Within PBEsol, stannite Cu2ZnSiTe4 (I-42m) (-1.5% uniaxial strain along [110]) is found to have a V/N of 25.8 Å³ per atom. WRh (Pmma, no. 51) (-1.2% equibiaxial strain in (010)) was studied in PBEsol, where its V/N equals 14.2 Å³ per atom. Within PET-OMat-S (machine-learned potential), CaPtPb2O6 (Cmmm, no. 65) (at 2.5 GPa) is found to have a V/N of 14.5 Å³ per atom. Within r2SCAN, ordered Ga0.75Al0.25P0.5Sb0.5 (R3m, no. 160) (+1.2% strain applied along the [11-20] axis) is found to have a V/N of 24.7 Å³ per atom. Mg5STe4 (I-4m2) was studied in PBEsol+D3(BJ), where its V/N equals 30.3 Å³ per atom. InSbS3 (Pmn21) was studied in rVV10, where its V/N equals 25.4 Å³ per atom. BaSrTiTe4 (P21/m) was studied in PET-OMat-S (machine-learned potential), where its V/N equals 37.8 Å³ per atom. Within SevenNet-0 (machine-learned potential), CaGd2InS (P4/mmm, no. 123) (remark: not the ground state) is found to have a V/N of 29.5 Å³ per atom. Within r2SCAN, ScAuS2 (R3m, no. 160) is found to have a V/N of 20.6 Å³ per atom. BaZnGa3 (I4mm, no. 107) was studied in PBEsol, where its V/N equals 21.4 Å³ per atom. SrMgZnIn2 (I-4m2, no. 119) was studied in WC, where its V/N equals 25.2 Å³ per atom. ZrTa3B4 (Pmm2, no. 25) was studied in r2SCAN, where its V/N equals 11.8 Å³ per atom. Within r2SCAN, FrCs4HBr4 (I4/m, no. 87) is found to have a V/N of 46.9 Å³ per atom. InGa2AlSbP3 (Pm) was studied in PBEsol, where its V/N equals 23.3 Å³ per atom. galena (PbS) (Fm-3m) (+3% uniaxial strain along [110]) was studied in rVV10, where its V/N equals 27.7 Å³ per atom. Measurements on unstrained PbS (Fm-3m) find a volume of 25.86 Å³/atom (120 K, diffraction). Within MACE-MPA-0+D3(BJ) (machine-learned potential), ordered ScIn0.5Ga0.5O3 (P-3m1, no. 164) (at 6 GPa) is found to have a V/N of 11.9 Å³ per atom. Fr6H2BrCl3 (Cm, no. 8) (+1.5% equibiaxial strain in (100)) was studied in PET-MAD-S 1.6 (machine-learned potential), where its V/N equals 41.4 Å³ per atom. Within LDA, Sc2GeO (P6_3/mmc, no. 194) is found to have a V/N of 14.2 Å³ per atom. Within PBEsol, B4N2PAs (R3m, no. 160) (+0.8% strain applied along the [11-20] axis) is found to have a V/N of 9.2 Å³ per atom. TiCo2Pt (P4/mmm, no. 123) was studied in EAM (force field) (remark: doubtful: it relaxed to a cell whose proportions differ from the given one's by over 8%), where its V/N equals 13.4 Å³ per atom. Nb3Ge5As (C2) was studied in PBEsol, where its V/N equals 15.9 Å³ per atom. Within r2SCAN, scheelite LuNbO4 (I4_1/a, no. 88) is found to have a V/N of 11.9 Å³ per atom. Ta4Rh4Ga2BiSb (I-4, no. 82) was studied in r2SCAN, where its V/N equals 18.8 Å³ per atom. Rb2TeS2F4 (C2/m) was studied in PBEsol, where its V/N equals 22.8 Å³ per atom. Ga2AlP2As (Imm2) was studied in PBEsol, where its V/N equals 21.0 Å³ per atom. Within PBEsol, BaPtSn3 (I4mm, no. 107) is found to have a V/N of 26.4 Å³ per atom. Within HSE06+D3(BJ), LiAsCO (Cmcm, no. 63) is found to have a V/N of 17.1 Å³ per atom. Within HSE06, Sc3As2S (P-3m1, no. 164) (+2.4% equibiaxial strain in (0001)) is found to have a V/N of 20.1 Å³ per atom. Within PBEsol, CuGaSe2 (P6_3/mmc, no. 194) is found to have a V/N of 22.4 Å³ per atom. Experimentally, CuGaSe2 (I-42d) has a volume of 21.76 Å³/atom (293 K, diffraction). BaSr2Cd2O5 (C2/m, no. 12) was studied in HSE06, where its V/N equals 16.1 Å³ per atom. Within HSE06, TaSi2 (Cmcm, no. 63) is found to have a V/N of 14.9 Å³ per atom. When TaSi2 (P6422) is measured, the volume is 14.47 Å³/atom (diffraction). Within LDA, BiAlTe3 (P2_1/m, no. 11) is found to have a V/N of 35.0 Å³ per atom.